DFT results

| crystal | symmetry | system | method | remark | result | measured |
|---|---|---|---|---|---|---|
| Na2HgSiS3Se | Cm | - | DFT-r2SCAN | - | ρ_calc 3.988 g/cm3; ⟨dNN⟩ 2.364 Å; lattice constant a 7.683 Å; b-axis length 7.791 Å; length of lattice vector c 6.676 Å; β (conventional cell) 110.4 ° | - |
| In3Ga5N8 | P3m1 | - | DFT-HSE06 | - | calculated VBM–CBM gap 1.44 eV | - |
| Mg₂PtSr | R3m | - | DFT-HSE06 | doubtful: it includes the strain energy of another functional's geometry | E_form -0.55 eV atom⁻¹ | - |
| Al₂InN₆Sc₂Y | Cm | +4.5% shear strain between [001] and [010] | DFT-HSE06 | - | calculated VBM–CBM gap 2.11 eV | - |
| SSn₆Te₅ | P3̄m1 | - | DFT-HSE06 | - | volume 30.7 Å³ per atom | - |
| TaMo5 | Cmmm | - | DFT-r2SCAN | without LO-TO splitting | ω_max(Γ) 276 cm⁻¹ | - |
| Nb₂RhV | Ama2 | - | DFT-PBEsol | - | volume 15.5 Å³ per atom | - |
| KRh2P2 | I4/mmm | - | HISS | - | volume 19.9 Å³ per atom | volume = 19.59 Å³/atom (diffraction) |
| IrPtRhTi | Pmmm | +3% uniaxial strain along [100] | DFT (LDA) | - | electronic density of states near the Fermi level (within about 0.2 eV) 0.551 states/eV per atom; mean Fermi velocity ⟨vF⟩ 4.922 10⁵ m/s | - |
| Mg₄SSe₂Te | P4̄m2 | - | r2SCAN+rVV10 | - | calculated lowest direct bandgap 2.677 eV | - |
| hexagonal perovskite barium nickelate | - | +1% biaxial strain in the (0001) plane | PET-OMAD-S (machine-learned potential) | - | volume 13.2 Å³ per atom | unstrained BaNiO3 (P63/mmc): volume = 13.20 Å³/atom (diffraction) |
| K3ScCl6 | R-3 | +2.4% uniaxial strain along [0001] | DFT-r2SCAN | - | lowest Γ-point phonon frequency excluding acoustic modes (imaginary reported as negative) 54.84 cm⁻¹ | - |
| AlAs₂B | R3m | -2% uniaxial strain along [1-100] | CHGNet 0.3.0 (machine-learned potential) | doubtful: it relaxed to a cell whose proportions differ from the given one's by over 8% | lowest Γ-point phonon frequency excluding acoustic modes (imaginary reported as negative) 61.67 cm⁻¹ | - |
| AlLaZn | Imma | - | r2SCAN+SOC | - | volume 21.6 Å³ per atom | - |
| HgMgSe₂ | I4̄2d | +2% uniaxial strain along [001] | DFT-HSE06 | - | average transverse strain -0.821 % | - |
| Al₃GaMg₂O₈ | Cm | - | DFT-PBEsol | - | mean clamped-ion dielectric constant 3.527; isotropically averaged refractive index n(λ → ∞) 1.878 | - |
| MnO₃Pt | R3̄ | - | SCAN | - | magnetic moment per atom 0.00 μB/atom | - |
| FI₂KSn | P2₁/m | - | r2SCAN+rVV10 | - | lowest Γ-point phonon frequency excluding acoustic modes (imaginary reported as negative) 37.45 cm⁻¹ | - |
| Mg₂N₄TaV | P2/m | on the lattice of Mg2TiTaN4 | vdW-DF-cx | - | magnetic moment per atom 0.18 μB/atom | - |
| indium vanadate (InVO₄) | Pnc2 | - | PET-OMat-S (machine-learned potential) | - | volume 11.9 Å³ per atom | InVO4 (Cmcm): volume = 13.53 Å³/atom (diffraction) |
| Ti₃VW₂ | P4/mmm | - | r2SCAN+SOC | not the ground state; doubtful | electronic density of states near the Fermi level (within about 0.2 eV) 1.762 states/eV per atom | - |
| CeCuGe | P6₃/mmc | -1.6% biaxial strain in the (0001) plane | DFT-PBEsol | - | calculated VBM–CBM gap 0.00 eV | - |
| FeSSe | Pmn2₁ | - | revTPSS | doubtful | electron effective mass 1.54 m₀ | - |
| Mn₂PSiY | I4mm | - | DFT-HSE06 | doubtful | volume 16.8 Å³ per atom | - |